Calculations on Cs4AuAgAs2 (C2/m) with r2SCAN meta-GGA (remark: without LO-TO splitting) yield a highest zone-center phonon frequency of 210 cm-1.

With r2SCAN meta-GGA, we obtain for MgScNO (P4/mmm) a lattice constant a of 3.115 Å, a lattice constant c of 4.370 Å, a density of 3.886 g/cm³, a mean distance to the nearest neighbour of 2.185 Å, a shortest distance from Mg to its first shell of neighbours of 2.185 Å and a longest distance from Mg to its first shell of neighbours of 2.203 Å.

Calculations on Cd5MgSe3Te3 (P3m1) with r2SCAN+D4 yield a hole mass (harmonic mean over directions) of 0.306 m_e.

Calculations on Cs2PbZn2Se3S (Cm) with DFT (PBEsol) yield a formation energy of -0.87 eV/atom.

Calculations on ZrV2C2 (R-3m) with vdW-DF-cx yield a volume of 11.7 Å³/atom.

With PBEsol+D3(BJ), we obtain for NaAgS (P63/mmc) (remark: doubtful: it relaxed to a cell whose proportions differ from the given one's by over 8%) a volume of 18.3 Å³/atom.

Calculations on RbK2LuBr6 (R3) with r2SCAN+SOC (remark: doubtful) yield a hole mass (harmonic mean over directions) of 1.584 m_e.

With OFR2, we obtain for VRh (P4/mmm) a density of states within about 0.2 eV of the Fermi level of 1.071 states/eV per atom and a mean Fermi velocity of 4.411 10⁵ m/s.

Calculations on SrPdCd4 (P-6m2) with optB86b-vdW yield a formation energy of -0.33 eV/atom.

Calculations on SrYPt2Zn (F222) with HSE06 hybrid DFT yield a density of states within about 0.4 eV of the Fermi level of 0.423 states/eV per atom and a highest zone-centre vibration of the computed cell of 204.8 cm⁻¹.

With HSE06 hybrid DFT, we obtain for Ni2AuIn (P4/mmm) a volume of 14.4 Å³/atom.

Calculations on Al6P5As (P3m1) (under 0.5 GPa) with BEEF-vdW yield a calculated band gap of 1.48 eV.

Calculations on BTaO4 (F-43m) with HSEsol yield a bulk modulus of 149 GPa.

With HSE06+D3, we obtain for Li2HfCl6 (R-3) (uniaxial strain ∥ [11-20]: -1%) a mean transverse strain of 0.128 %.

Calculations on PbPo (F-43m) with r2SCAN meta-GGA yield a hole mass (harmonic mean over directions) of 0.347 m_e.

With DFT (PBEsol), we obtain for YCuOSe (P4/nmm) (under 10 GPa) a volume of 14.5 Å³/atom.

With HSE06 hybrid DFT, we obtain for ordered Cd0.5Hg0.5Te (R3m) a calculated band gap of 0.52 eV.

With r2SCAN meta-GGA, we obtain for K4NaAg3O4 (I-42m) a mean electron effective mass of 0.33 m_e.

Calculations on AlAsO4 (Cmcm) with DFT (PBEsol) yield a mean electron effective mass of 0.39 m_e.

With PET-OMat-S (machine-learned potential), we obtain for TiMoCu (P4/nmm) a bulk modulus of 166 GPa.

With HSE06 hybrid DFT, we obtain for FeSi (Pm-3m) (+1% (001) biaxial strain) (remark: without LO-TO splitting) a highest zone-center phonon frequency of 313 cm-1. As measured, unstrained FeSi (cubic, P213) has a highest zone-centre phonon of 466 cm⁻¹ (single crystal, 20 K, infrared reflectivity with Kramers-Kronig analysis).

Calculations on BaSrScSbO6 (F-43m) with DSH yield a calculated band gap of 6.99 eV.

With r2SCAN+SOC, we obtain for TiTaSi (I4/mmm) a volume of 16.5 Å³/atom.

Calculations on Re2SSeTe2 (R3m) with r2SCAN+rVV10 (remark: doubtful: it includes the strain energy of another functional's geometry) yield a formation energy of -0.01 eV/atom.